Calculated properties

| crystal | case | functional | average volume per atom [Å3/atom] | lab value |
|---|---|---|---|---|
| Fe2P-type Ni₂P | uniaxial [0001] strain of -3.6% | GGA-PBE | 11.1 | unstrained Ni2P (P-62m): volume 11.17 Å³/atom (diffraction) |